## chalcopyrite CdSnAs2 (I-42d), (110) surface, 8.6 Å film
GGA-PBEsol results
ionization energy: 4.94 eV

## CdHgSeTe (#156)
HSE results
calculated widest gap in the density of states around EF: 0.528 eV
calculated HOMO-LUMO energy gap ΔEHL: 0.528 eV

## rhombohedral Al4C3 (#166), neutral antisite C on the Al sublattice (4-fold site), -1.5% biaxial strain in the (0001) plane, 28-atom supercell
GGA-PBEsol results
mean outward displacement of first-shell atoms from the defect site: 0.007 Å
maximum host-atom displacement Δr_max: 0.538 Å

## beta-InSe (P63/mmc)
PBE+D3(BJ) results
lattice parameter a: 4.020 Å
unit-cell parameter c: 16.71 Å
D_calc: 5.504 g/cc
avg. NN distance rNN: 2.655 Å
mean spacing of neighbouring layers: 8.357 Å
experimental value: a = 4, c = 16.62 Å (β, exfoliated flakes, X-ray diffraction), density = 5.55 g/cm³ (hexagonal)

## Fe2ZrSi2 (#139), (100)-oriented surface, 5.7-Å-thick slab
GGA-PBEsol results
remark: doubtful
avg. NN distance rNN: 2.344 Å
film thickness (nucleus to nucleus): 3.964 Å
shortest interatomic distance: 2.183 Å

## VFeSb (F-43m), (110) surface, 8.2 Å film
GGA-PBE results
remark: doubtful
electron work function: 4.42 eV

## 6H-ZnS, (10-10)-oriented surface, 7.8-Å-thick slab
HSE06@PBE results
calculated smallest valence-to-conduction band gap at the same k-point: 1.990 eV
experimental value: bulk ZnS (6H, P63mc): band gap = 3.84 eV

## CuPt-ordered In2AsSb (R3m), (11-20) surface, 6.7 Å film
GGA-PBEsol results
E_surf: 0.49 J/m²

## α-SrSi2, (001)-oriented surface, 8.2-Å-thick slab
r²SCAN results
E_surf: 0.93 J/m²

## R-Nb2O5 (#12), (100)-oriented surface, 19.4-Å-thick slab
GGA-PBE results
calculated electronic band gap: 1.46 eV
experimental value: bulk Nb2O5 (phase not stated): band gap = 3.4 eV (approximate)

## InGaAlP3 (Cm), (010) surface, 6.0 Å film
GGA-PBE results
E_surf: 0.77 J/m²

## Fe3Co2Ni (#123)
EAM (force field) results
elastic stiffness coefficient c44: 120.2 GPa
Poisson's ratio (Voigt–Reuss–Hill average): 0.341
longitudinal sound velocity vl (polycrystalline): 5.420 km/s
transverse sound velocity vt of the polycrystalline aggregate: 2.660 km/s
θD from the mean sound velocity: 394.9 K

## InGaSc2O6 (Cm)
GGA-PBEsol results
compression modulus: 111 GPa

## HfZrSiGeO8 (#119)
GGA-PBEsol results
remark: doubtful: it includes the strain energy of another functional's geometry
alloy formation enthalpy from the I-4m2 parent compounds HfZrSi2O8 and HfZrGe2O8: 8.117 meV/atom

## BePdF6 (#148)
SevenNet-0 (machine-learned potential) results
remark: without LO-TO splitting
highest phonon wavenumber at q = 0 (without LO–TO splitting): 547 cm⁻¹

## 1T-VS2 (P-3m1)
vdW-DF-cx results
DOS near EF (about ±0.4 eV): 0.623 states/eV per atom

## GeSiCSn (#160)
WC results
DOS near EF (about ±0.2 eV): 0.039 states/eV per atom

## Nb2AsP (#44), (010)-oriented surface, 3.4-Å-thick slab
LDA results
remark: doubtful: it includes the strain energy of another functional's geometry
E_surf: 2.25 J/m²

## TiSiC2 (#156), (11-20)-oriented surface, 9.7-Å-thick slab
r²SCAN results
remark: doubtful: it includes the strain energy of another functional's geometry
E_surf: 2.01 J/m²

## HfGeO4 (#65), (100)-oriented surface, 6.6-Å-thick slab
r²SCAN results
ionization energy: 8.42 eV

## AuCuIn8 (#21), (010)-oriented surface, 17.9-Å-thick slab
LDA results
remark: doubtful: it includes the strain energy of another functional's geometry
E_surf: 0.62 J/m²

## Al2AsSb (#156), (11-20)-oriented surface, 4.2-Å-thick slab
GGA-PBEsol results
electron affinity χ: 3.83 eV

## rhombohedral KNbO3 (R3m)
HSE06@PBE results
calculated widest gap in the density of states around EF: 4.145 eV
calculated HOMO-LUMO energy gap ΔEHL: 4.145 eV

## ZrSnSe4 (#10)
PET-OMat-S (machine-learned potential) results
remark: doubtful: it includes the strain energy of another functional's geometry
formation energy per atom: -0.77 eV/atom

## Ti3WCN (#44)
PET-OMat-S (machine-learned potential) results
Voigt–Reuss–Hill shear modulus: 71.95 GPa
VRH-averaged elastic modulus E: 191.2 GPa

## zinc-blende TaC, (110)-oriented surface, 5.1-Å-thick slab
WC results
electron work function: 3.95 eV
experimental value: TaC (Fm-3m): work function = 4.38 eV

## ZnWO4 (#13), (001)-oriented surface, 9.8-Å-thick slab
PET-OMAD-S (machine-learned potential) results
E_surf: 1.03 J/m²

## AgAlSSe (#9)
PET-OMAD-S+D3(BJ) (machine-learned potential) results
lowest optical-branch frequency at the BZ center (negative for an imaginary mode): 19.12 cm⁻¹

## ZrTiGeSi3 (#5)
GGA-PBE results
atomic volume: 16.0 A^3/atom

## Ge2SSe (#11)
r2SCAN+rVV10+SOC results
remark: doubtful: it includes the strain energy of another functional's geometry
formation energy per atom: -0.25 eV/atom

## Ge2Si3C3Sn2 (#156)
GGA-PBEsol results
lattice parameter a: 3.588 Å
unit-cell parameter c: 14.89 Å

## In2GaP3 (I-4m2), (100) surface, 8.1 Å film
GGA-PBE results
remark: doubtful: it includes the strain energy of another functional's geometry
E_surf: 0.65 J/m²